Crystal & Space group & System & Method & Remark & Result & experimental value \\
\hline
trigonal CaAl$_{2}$PbSi(11$\bar{2}$0) slab & P3m1, trigonal & 8.7 Å thick film & LDA & - & computed smallest direct gap 0.410 eV & - \\
cubic SrTiO$_{3}$ & - & - & PBE & - & shear modulus (Hill average) 108.8 GPa; Young's modulus (Hill average) 269.2 GPa; elastic constant C11 315.6 GPa; elastic constant C12 98.48 GPa; elastic constant C44 108.9 GPa; Poisson's ratio (Hill average) 0.237 & shear modulus 116.8 GPa, Young's modulus 267 GPa, C11 315.6 GPa (cubic, single crystal, 298 K), C12 100.64 GPa (cubic, single crystal, 298 K), C44 120.8 GPa (cubic perovskite, single crystal, 295 K, resonant ultrasound spectroscopy), Poisson's ratio 0.24 \\
trigonal PtNiSi & P3m1, trigonal & neutral Si vacancy (next to 3 Ni and 4 Pt), vs. pure elements, 24 atoms/cell & r2SCAN+rVV10 & doubtful: it includes the strain energy of another functional's geometry & defect formation energy 2.82 eV & - \\
BiRuO3 & R3c & Hf substituting for Bi, 1 in 6 & rVV10 & doubtful & density of states within about 0.4 eV of the Fermi level 0.565 states/eV per atom & - \\
tetragonal Zr$_{2}$Al & I4/mcm, tetragonal & neutral C interstitial, 24-site supercell, μ_Al at the Al-rich limit & LDA & doubtful: it includes the strain energy of another functional's geometry & defect formation energy -0.58 eV & - \\
orthorhombic MoPt & Pmma, orthorhombic & - & PET-MAD-S 1.6 (machine-learned potential) & - & volume 15.1 Å³ per atom & - \\
orthorhombic MgZr$_{2}$O$_{5}$(001) slab & Cmcm, orthorhombic & 15.6 Å thick film & HSE06@PBE & - & computed smallest direct gap 5.473 eV & - \\
rhombohedral InGaAsSb & R3m, rhombohedral & - & PBE & - & lattice constant a 4.386 Å; lattice constant c 43.15 Å & - \\
trigonal PdNiSi & P31m, trigonal & Ge on the Si site (next to 6 Ni and 3 Pd), substituted fraction x = 1/9 & r2SCAN & - & substitution energy 0.83 eV & - \\
alpha-Si3N4 & P31c & C substituting for N (site 2 of 4), 1 in 16 & PBE+D3(BJ) & doubtful: it includes the strain energy of another functional's geometry & substitution energy 3.33 eV & - \\
triclinic YScTa$_{2}$O$_{8}$ & P1, triclinic & - & PBEsol & - & density 7.628 g/cm³; mean distance to the nearest neighbour 2.022 Å; lattice constant a 5.065 Å; lattice constant b 5.121 Å; lattice constant c 5.291 Å; mean distance from Y to its 7 nearest neighbours 2.265 Å & - \\
CoSn2 & I4/mcm & neutral Sn vacancy, 24-atom cell, Sn-rich & PET-OMat-S (machine-learned potential) & - & defect formation energy 1.15 eV & - \\
CaHF & F-43m & (110) surface, 5.8 Å film & HSE06@PBE & - & electron affinity 0.78 eV & - \\
tetragonal PtCu & P4mm, tetragonal & - & PET-OMat-S (machine-learned potential) & - & volume 13.8 Å³ per atom & - \\
tetragonal ZnSnSb$_{2}$(110) slab & I$\bar{4}$2d, tetragonal & 4.5 Å thick film & PET-OMAD-S (machine-learned potential) & - & surface energy 0.46 J/m² & - \\
In2GaAlP4 & Pmm2 & - & PET-OMat-S (machine-learned potential) & - & elastic Debye temperature 355.1 K & - \\